Formula & Space group & System & Functional & Remark & Result & measured \\
\hline
monoclinic NbTa₃N₄O₄ & No. 8 & neutral native Ta interstitial, 36-site supercell & PBEsol & - & calculated widest gap in the density of states around E_F 0.819 eV; calculated ε(lowest unoccupied) − ε(highest occupied) 0.000 eV & - \\
cubic AlN & No. 216 & Fe dopant on an Al site, 1 out of 27 & r2SCAN & - & calculated widest gap in the density of states around E_F 2.042 eV; calculated ε(lowest unoccupied) − ε(highest occupied) 2.042 eV & undoped AlN (zinc blende, F-43m): band gap = 5.34 eV (indirect) \\
trigonal InSb & No. 156 & Al dopant on an In site, 1 out of 18 & r²SCANh & - & calculated widest gap in the density of states around E_F 0.276 eV; calculated ε(lowest unoccupied) − ε(highest occupied) 0.276 eV & undoped InSb (zinc blende, F-43m): band gap = 0.23 eV (literature experimental data extrapolated to 0 K) \\
YSc2N3 & C2/m & S substituting for N (site 2 of 2), 1 in 15 & r2SCAN & - & calculated widest gap in the density of states around E_F 0.452 eV; calculated ε(lowest unoccupied) − ε(highest occupied) 0.000 eV & - \\
monoclinic In₃Sc₄N₇ & No. 12 & neutral vacant In site (site 2 of 2), 42-site supercell & PBE & doubtful: the moment doesn't fit the electron count, so bands are partly filled on this k-mesh & calculated widest gap in the density of states around E_F 0.438 eV; calculated ε(lowest unoccupied) − ε(highest occupied) 0.000 eV & - \\
Bi₂MnTe₄ & - & Sn dopant on a Bi site in a sheet, dopant: Sn, 25% & LAK & doubtful: the moment doesn't fit the electron count, so bands are partly filled on this k-mesh & calculated widest gap in the density of states around E_F 0.362 eV; calculated ε(lowest unoccupied) − ε(highest occupied) 0.000 eV & - \\
monoclinic GeSi₉ & No. 8 & neutral vacant Si site (site 2 of 9), 30-site supercell & PBE & doubtful & calculated widest gap in the density of states around E_F 0.249 eV & - \\
Al3PAsSb & Cm & neutral P-on-Sb antisite, 36-atom cell & SCAN & - & calculated widest gap in the density of states around E_F 1.227 eV; calculated ε(lowest unoccupied) − ε(highest occupied) 1.227 eV & - \\
monoclinic VTaO₅ & No. 11 & - & PBEsol & - & calculated widest gap in the density of states around E_F 1.460 eV; calculated ε(lowest unoccupied) − ε(highest occupied) 1.460 eV & - \\
trigonal ZnCd₃Se₄ & No. 156 & - & PBEsol & - & calculated widest gap in the density of states around E_F 0.553 eV; calculated ε(lowest unoccupied) − ε(highest occupied) 0.553 eV & - \\
hexagonal InScO₃ & No. 194 & neutral antisite Sc on the In sublattice, 30-site supercell & PBEsol & - & calculated widest gap in the density of states around E_F 2.251 eV; calculated ε(lowest unoccupied) − ε(highest occupied) 2.251 eV & - \\
tetragonal Ti₂PbSrO₆ & No. 99 & - & r2SCAN & - & calculated widest gap in the density of states around E_F 2.155 eV; calculated ε(lowest unoccupied) − ε(highest occupied) 2.155 eV & Pb0.5Sr0.5TiO3 (alloy): optical gap = 3.55 eV (film) \\
AlGaTe2 & - & Pb substituting for Ga in a sheet, 20% Pb & PBEsol+D3(BJ) & - & calculated widest gap in the density of states around E_F 0.745 eV; calculated ε(lowest unoccupied) − ε(highest occupied) 0.108 eV & - \\
tetragonal ZrHfSi₂O₈ & No. 119 & - & HSE06 & - & calculated widest gap in the density of states around E_F 6.477 eV; calculated ε(lowest unoccupied) − ε(highest occupied) 6.477 eV & - \\
orthorhombic TiCoCuO₄ & No. 74 & neutral vacant O site (next to 2 Co, 1 Cu and 1 Ti), 28-site supercell & PBEsol & - & calculated widest gap in the density of states around E_F 0.246 eV; calculated ε(lowest unoccupied) − ε(highest occupied) 0.246 eV & - \\
Cs2HgS2 & P21/c & Ag substituting for Hg, 1 in 6 & PBEsol & - & calculated widest gap in the density of states around E_F 2.030 eV; calculated ε(lowest unoccupied) − ε(highest occupied) 0.049 eV & - \\
Mg4ZrSnSi2N8 & P1 & - & PBE & - & calculated widest gap in the density of states around E_F 2.274 eV; calculated ε(lowest unoccupied) − ε(highest occupied) 2.274 eV & - \\
trigonal Ga₂In₂SSe₃ & No. 156 & neutral vacant Se site (site 1 of 3), biaxially strained by +1% in the (0001) plane (ordered-cell indices), supercell of 32 atoms & LDA & - & calculated widest gap in the density of states around E_F 0.411 eV; calculated ε(lowest unoccupied) − ε(highest occupied) 0.411 eV & - \\
trigonal Zr₂S₃Se & No. 156 & - & HSE06 & - & calculated widest gap in the density of states around E_F 1.171 eV; calculated ε(lowest unoccupied) − ε(highest occupied) 1.171 eV & - \\
trigonal GaAl₅N₆ & No. 157 & C dopant on a N site (site 3 of 3), dopant: C, 16.7% & revPBE & - & calculated widest gap in the density of states around E_F 3.495 eV; calculated ε(lowest unoccupied) − ε(highest occupied) 0.000 eV & - \\
rhombohedral SnZnSc₂O₆ & No. 146 & N dopant on an O site (site 2 of 2), dopant: N, 16.7% & PBEsol & - & calculated widest gap in the density of states around E_F 1.919 eV; calculated ε(lowest unoccupied) − ε(highest occupied) 0.322 eV & - \\
B-type Sc₂O₃ & - & - & PBE0 & - & calculated widest gap in the density of states around E_F 5.958 eV; calculated ε(lowest unoccupied) − ε(highest occupied) 5.958 eV & Sc2O3 (Ia-3): band gap = 6.0 eV (approximate) \\
trigonal AlGaInP₃ & No. 156 & neutral native Al interstitial, 24-site supercell & PBEsol & - & calculated widest gap in the density of states around E_F 0.373 eV; calculated ε(lowest unoccupied) − ε(highest occupied) 0.000 eV & - \\
demicheleite-(Cl) (BiSCl) & - & P dopant on a S site, 1 out of 8 & PBE+D3 & - & calculated widest gap in the density of states around E_F 1.460 eV; calculated ε(lowest unoccupied) − ε(highest occupied) 0.000 eV & undoped BiSCl (Pnma): band gap = 1.9 eV (powder) \\